Calculated properties

Within r2SCANh, orthorhombic Sr2Ta2O7 in Cmcm is found to have a volume of 14 Å³ per atom. When Sr2Ta2O7 (Cmc21) is measured, the volume is 13.84 Å³/atom (diffraction).